First-principles data

Ca2AlBiO6 in P21/c by PBEsol → calculated smallest direct gap 2.008 eV
Pb4SnS5 in C2/m, (010) surface, 4.1 Å film by N12-SX → calculated smallest direct gap 2.437 eV
CsY2TlSe4 in P-6m2, No. 187, (11-20)-oriented surface, 10.3 Å film by HSEsol → calculated smallest direct gap 2.530 eV
ordered Ga0.5Al0.5Cl2 in P21/c, No. 14 by HSE12 → calculated smallest direct gap 5.698 eV
MgCd2S3 in Immm, (010) surface, 10.7 Å film by r2SCAN → calculated smallest direct gap 1.738 eV
CaZnSbH in R-3m, (11-20) surface, 10.8 Å film by HISS+SOC → calculated smallest direct gap 1.756 eV
Al6PAs5 in Cm, No. 8, (010)-oriented surface, 12.0 Å film by HSE06 → calculated smallest direct gap 2.204 eV
Pb5S2SeTe2 in C2/m, (010) surface, 4.4 Å film by HISS → calculated smallest direct gap 2.119 eV
Cd2Zn3SSe4 in C2, No. 5 by HSE06 → calculated smallest direct gap 2.038 eV
RbAgO2 in C2/c, No. 15 by HSE06 → calculated smallest direct gap 3.256 eV
CsHg2GaTe4 in I222, (001) surface, 18.9 Å film by PBEsol+D3 → calculated smallest direct gap 1.341 eV
InGaAl2O6 in C2/c, No. 15, (001)-oriented surface, 10.4 Å film by r2SCAN+D3(BJ)-ATM → calculated smallest direct gap 2.302 eV
SnGe3 in C2, (100) surface, 4.2 Å film, hydrogen-capped by HISS → calculated smallest direct gap 2.877 eV
HgZn4SeTe4 in Cm, (010) surface, 8.6 Å film by HISS → calculated smallest direct gap 2.645 eV
ordered AlP0.5As0.5 in Pmn21, No. 31, (100)-oriented surface, 7.9 Å film by HSE06 → calculated smallest direct gap 2.535 eV
Fr4RbBr5 in Immm, No. 71, (100)-oriented surface, 7.7 Å film by HSEsol → calculated smallest direct gap 4.271 eV
Sr2HfTe4 in Pbam, No. 55 by HSE12s → calculated smallest direct gap 1.008 eV
Hg2Zn3S5 in Imm2 by HISS+SOC → calculated smallest direct gap 2.069 eV
Li2ZrO3 in Cmmm, No. 65, (010)-oriented surface, 14.2 Å film by vdW-DF-cx → calculated smallest direct gap 4.048 eV; vs experiment: bulk Li2ZrO3 (C2/c): smallest direct gap 5.5 eV (powder, UV-vis diffuse reflectance)
lithium azide (LiN3), (010)-oriented surface, 8.2 Å film by PBEsol → calculated smallest direct gap 3.798 eV
Mo2SeS3 in Pm by HSE06+D3 → calculated smallest direct gap 2.126 eV
MgS in P63mc, No. 186, (10-10)-oriented surface, 6.9 Å film by PBEsol → calculated smallest direct gap 2.912 eV
Ba3Se2Po in P-3m1, (11-20) surface, 9.5 Å film by optB88-vdW → calculated smallest direct gap 1.611 eV
BeGeN2 in Pna21, No. 33, (100)-oriented surface, 7.7 Å film by HSE06 → calculated smallest direct gap 2.696 eV; vs experiment: bulk BeGeN2 (Pmc21): band gap 4.9 eV (powder, diffuse reflectance)